DFT results

We ran GGA-PBEsol on trigonal Ce₂N₂Se (P-3m1) and found that its calculated E_g (direct) is 0.976 eV.
We ran LDA on monoclinic ordered Sc₀.₅Al₀.₅N (C2/m) and found that its calculated E_g (direct) is 2.491 eV.
When monoclinic ordered Sn₀.₂₅Si₀.₁₂₅Ge₀.₆₂₅ (Cm) (+3% biaxial strain parallel to (001), zero out-of-plane strain) is calculated with revM06, the calculated E_g (direct) is 1.036 eV.
When monoclinic Li₃RbCsI₅ (Cm) is calculated with HSE, the calculated E_g (direct) is 4.851 eV.
We ran HISS on orthorhombic ScLuTe₂BrCl (Pmm2) (+3% (001) biaxial strain) and found that its calculated E_g (direct) is 2.348 eV.
We ran HSE on rhombohedral ordered Si₀.₁Ge₀.₉ (R3m) and found that its calculated E_g (direct) is 0.855 eV and its directional harmonic mean hole mass ⟨1/m_h*⟩⁻¹ is 0.090 m₀.
We ran HSE06+D3(BJ) on As2Se3 (C2/m) (+3% uniaxial strain along [100], other dimensions held) and found that its calculated E_g (direct) is 1.111 eV, its E_strained − E_unstrained is 3.038 meV/atom and its applied uniaxial stress (σ > 0 for tension) is 1.264 GPa. In experiments on unstrained As2Se3 (phase not stated), the smallest direct gap is 2.0 eV (single crystal, 300 K, optical absorption).
We ran BEEF-vdW on rhombohedral VKCl₆ (R-3) (using the RbVCl₆ cell parameters) and found that its calculated E_g (direct) is 0.915 eV.
When rhombohedral InScS₂ (R3m) is calculated with TM, the calculated E_g (direct) is 1.391 eV.
When tetragonal VLi₂KO₄ (I-42m) is calculated with HSE, the calculated E_g (direct) is 5.634 eV.
We ran r²SCAN+SOC on monoclinic Ca₃PBrI₂ (Pm) (using the Cd₃PBrI₂ cell parameters) and found that its calculated E_g (direct) is 2.503 eV.
When tetragonal Al₂Ga₄Sb₃As₃ (P-4m2) is calculated with r²SCANh, the calculated E_g (direct) is 1.060 eV.
When monoclinic Nb₂PbO₆ (C2/m) (+1.5% (001) biaxial strain) is calculated with ωB97X, the calculated E_g (direct) is 8.985 eV.
When tetragonal Be₂SrPAs (I4mm) is calculated with LDA (VWN), the calculated E_g (direct) is 0.565 eV.
We ran LDA on tetragonal InSc₂YN₄ (P4/mmm) and found that its calculated E_g (direct) is 0.508 eV.
We ran HSE06+D3(BJ) on trigonal SnIn₂MgO₆ (P-3m1) and found that its calculated E_g (direct) is 1.442 eV.
When rhombohedral InZnAsSe (R3m) is calculated with GGA-PBEsol (remark: doubtful: the gap is so narrow that the bands may be crossed or inverted), the calculated E_g (direct) is 0.068 eV.
When rhombohedral SnHgF₆ (R-3) is calculated with r²SCAN, the calculated E_g (direct) is 3.107 eV.
When K3Ta2NbO9 (Cmmm) is calculated with revTPSS, the calculated E_g (direct) is 2.179 eV.
When tetragonal CdLiPO₄ (I-4) is calculated with HSE, the calculated E_g (direct) is 5.775 eV.
When rhombohedral AlAgS₂ (R-3m) is calculated with evGW0@r²SCAN, the calculated E_g (direct) is 3.671 eV. In the lab, AlAgS2 (I-42d) shows a band gap of 3.13 eV (single crystal, room-temperature gap).
When triclinic BiInRb₂IBr₅ (P1) (using the K₂InBiIBr₅ cell parameters) is calculated with HSE, the calculated E_g (direct) is 1.297 eV.
We ran ωB97X on tetragonal ordered Zr₀.₇₅Hf₀.₂₅O₂ (I-42m) and found that its calculated E_g (direct) is 11.02 eV.
When CsNaOsO4 (I-4) (-1% biaxial strain in the (100) plane) is calculated with HSE, the calculated E_g (direct) is 2.647 eV.